Computed values

1. ordered AlP0.5As0.5 [P3m1, no. 156], (0001) biaxial strain, ε = +1.5%: GGA-PBEsol lowest optical phonon at the zone centre (negative if imaginary) 49.46 cm⁻¹, mean electronic relative permittivity 8.994, long-wavelength refractive index (mean over directions) 2.999, birefringence (extraordinary less ordinary index) -0.032
2. ordered Ge0.375Si0.625 [Cm, no. 8], uniaxial strain ∥ [100]: +1.5%: GGA-PBEsol volume 21.2 Å³ per atom
3. Y2InGaO6 [P-6m2], +1% biaxial strain in the (0001) plane: GGA-PBEsol volume 13.3 Å³ per atom
4. Er3SmFe8As8 [P4/mmm, no. 123]: GGA-PBE volume 15.8 Å³ per atom
5. WC-type WN: DFT-LDA bulk modulus 425 GPa; vs experimental value: bulk modulus 342 GPa (powder, hydrostatic volume compression)
6. ordered CdS0.75Te0.25 [P3m1, no. 156], (0001) biaxial strain, ε = -3.6%: PET-MAD-S 1.6 (machine-learned potential) volume 26.5 Å³ per atom
7. AgYF2I2 [R3m, no. 160]: PBE+rVV10L hole mass (harmonic mean over directions) 0.661 m_e
8. SnO2, sheet, uniaxially strained in-plane by +2%, normal to a shortest lattice vector, remaining dimensions unchanged: rSCAN computed band gap 3.19 eV
9. BiSbO4 [Cmmm], -1.6% biaxial strain in the (001) plane: MACE-MPA-0 (machine-learned potential) volume 14.5 Å³ per atom; vs experimental value: unstrained BiSbO4 (C2/c): volume 12.86 Å³/atom (293 K, diffraction)
10. ilmenite-type MnNiO3, (0001) biaxial strain, ε = +1.6%: GGA-PBE largest spin moment on one atom 2.398 μB; vs experimental value: unstrained MnNiO3 (R-3): ordered moment 2.2 μB (for Mn, neutron diffraction)
11. BiScO3 [R3c, no. 161], (0001) biaxial strain, ε = -0.5%: GGA-PBEsol (remark: doubtful) shortest distance from Bi to its first shell of neighbours 2.324 Å
12. PtMgPb [Imma, no. 74]: GGA-PBE density of states within about 0.2 eV of the Fermi level 0.340 states/eV per atom
13. Ni3Ag3Sn2 [P4mm], at 10 GPa: GGA-PBE volume 15.0 Å³ per atom
14. alpha-Co, (0001) biaxial strain, ε = -1.5%: SevenNet-l3i5 (machine-learned potential) energy relative to the unstrained cell 2.925 meV/atom, mean in-plane stress, positive in tension -2.788 GPa
15. ordered Cd0.5Zn0.5Se0.75Te0.25 [Pmm2, no. 25], +1.2% shear, axes [001] and [010]: PET-MAD-S 1.6 (machine-learned potential) energy relative to the unstrained cell 0.340 meV/atom, shear stress 0.322 GPa
16. Ge3Sn [P-3m1], +0.8% biaxial strain in the (0001) plane: PBE0 (remark: doubtful: the step to a band edge, which was taken from another method's bands, may not hold here) computed smallest direct gap 0.608 eV
17. Cu2TlS2 [I4/mmm, no. 139]: GGA-PBE density of states within about 0.2 eV of the Fermi level 0.611 states/eV per atom, Drude plasma energy (mean over directions) 2.789 eV, Drude plasma energy (in the basal plane) 3.173 eV, Drude plasma energy (along c) 1.792 eV, resistivity times mean free path, ρλ (mean over directions) 21.52 10⁻¹⁶ Ω m², resistivity times mean free path, ρλ (in the basal plane) 16.59 10⁻¹⁶ Ω m²
18. TaW2MoSe8 [P3m1, no. 156]: GFN1-xTB (tight binding) computed band gap 0.00 eV
19. ordered W0.5Mo0.5SeTe [P3m1, no. 156]: PBE+D3(BJ) hole mass (harmonic mean over directions) 1.035 m_e
20. WSSe, sheet: GFN1-xTB (tight binding) mean in-plane Young's modulus of the sheet 110.5 N/m
21. ordered Ba0.5Sr0.5HfO3 [P4/mmm, no. 123]: DFT-LDA formation energy -3.95 eV per atom
22. PbTa2O6 [Pnma, no. 62], uniaxial strain ∥ [001]: -0.8%: GGA-PBEsol electron effective mass 1.08 electron masses
23. ordered Ge0.25Si0.75O2 [P-4, no. 81], (001) biaxial strain, ε = +0.5%: GGA-PBEsol volume 15.3 Å³ per atom
24. Pb2HfSnO6 [I4mm, no. 107], under 6 GPa: mBJ hole mass (harmonic mean over directions) 0.729 m_e
25. CdMnSe2 [I-42d, no. 122]: GGA-PBE formation energy -0.55 eV per atom
26. GaAl5P6 [Cm, no. 8], (100) biaxial strain, ε = +1%: GLLB-SC electron effective mass 0.35 electron masses
27. LaYHf2O7 [Imma]: GGA-PBEsol longest distance from O to its first shell of neighbours 2.355 Å
28. Ca2Mn2Bi6O13 [Pm, no. 6]: PBE+U formation energy -1.96 eV per atom
29. TiNbO4 [I-4m2, no. 119]: GGA-PBE density of states within about 0.2 eV of the Fermi level 0.748 states/eV per atom
30. ordered Cd0.25Zn0.75O [Pm, no. 6]: GGA-PBE mean distance from the Cd site to its 4 nearest neighbours 2.200 Å
31. I2O5 [P2_1/c, no. 14], (010) biaxial strain, ε = -3%: r2SCAN meta-GGA longest distance from O to its first shell of neighbours 1.985 Å, strain normal to the (010) plane 2.290 %
32. ordered GaTe0.25Se0.25S0.5 [R3m, no. 160]: SevenNet-0+D3(BJ) (machine-learned potential) lowest optical phonon at the zone centre (negative if imaginary) 17.70 cm⁻¹